DFT results

Compound	Symmetry	Case	experiment	Method	Remark	Result
LiAg2SbCl6	R3, #146	-	-	PET-MAD-S 1.6 (machine-learned potential)	-	formation energy from the elements -1.05 eV/atom
Hf2NbFe4Ge4	Immm	-	-	MACE-MPA-0 (machine-learned potential)	-	formation energy from the elements -0.40 eV/atom
post-perovskite Fe2O3	Cmcm	-2.4% biaxial strain in the (001) plane	unstrained Fe2O3 (α, corundum, R-3c): ordered moment = 5 μB (for Fe, approximate, neutron diffraction)	rMS-RPBEl	-	DOS within ~0.2 eV of E_F 0.474 states/eV per atom; spin polarisation in the vicinity of the Fermi level 28.17 %; largest on-site spin moment 4.015 μ_B
TiW2NiSi4	Pm	-	-	PET-OMat-S (machine-learned potential)	doubtful: it relaxed to a cell whose proportions differ from the given one's by over 8%	Voigt–Reuss–Hill shear modulus 61.62 GPa; VRH Young's modulus 166.5 GPa; Poisson's ratio ν_H in the Hill approximation 0.351; longitudinal sound speed in the polycrystalline material 5.528 km s⁻¹; v_t (polycrystal) 2.648 km s⁻¹; Debye temperature derived from elastic moduli 369.1 K
PuRh3	Pm-3m, #221	-	volume = 16.11 Å³/atom (diffraction)	rVV10	-	average volume per atom 16.5 A^3/atom
BaRhSO6	P312, #149	-	-	optPBE-vdW	-	spin polarisation in the vicinity of the Fermi level -55.68 %; largest on-site spin moment 0.495 μ_B
Hf2Sn2S5Se3	Pm, #6	-	-	r²SCAN+D3(BJ)	doubtful: the gap is so narrow that the bands may be inverted	effective mass of electrons 0.39 m0
Y3Ir2AgIn3	P-62m, #189	at 4 GPa	-	r2SCAN	-	cell parameter a 7.586 Å; lattice parameter c 3.790 Å; calculated density 9.701 g/cm^3; mean distance to the closest neighbouring atom 2.848 Å; smallest first-neighbour distance of yttrium 2.973 Å; largest Y–ligand distance in the first coordination shell 3.334 Å
Ga2Sb2Se3Te3	P2/m, #10	-	-	r²SCAN+D3(BJ)	-	formation energy from the elements -0.25 eV/atom
Y6Au4AlGa	Cmmm	-	-	HISS	-	DOS within ~0.4 eV of E_F 0.391 states/eV per atom
LaScRh2Te2	P-4m2, #115	-	-	GW (G₀W₀@HSE06)	-	calculated band gap 0.88 eV
C2H4O2SSe	Pc, #7	-	-	HSE06+D3	-	smallest first-neighbour distance of oxygen 1.432 Å; largest O–ligand distance in the first coordination shell 1.432 Å
CeNiAl	P-62m, #189	-	-	r²SCAN+rVV10	doubtful: the average over energy may be far from the value at the Fermi level itself, and can even change the other way	DOS within ~0.2 eV of E_F 0.818 states/eV per atom
In3P2Sb	I4/mmm, #139	-	-	HISS	-	average volume per atom 22.9 A^3/atom
CeRu2As2	I4/mmm, #139	+2% biaxial strain in the (001) plane	unstrained CeRu2As2 (I4/mmm): saturation moment per atom = 0.234 μB (powder, in a saturating field, along c, 2 K, high-field magnetisation along the easy axis)	PBEsol+SOC	-	magnetization M 0.10 μ_B/atom
Li2RaTiSe4	I-42m, #121	-	-	HSE06	-	formation energy from the elements -1.54 eV/atom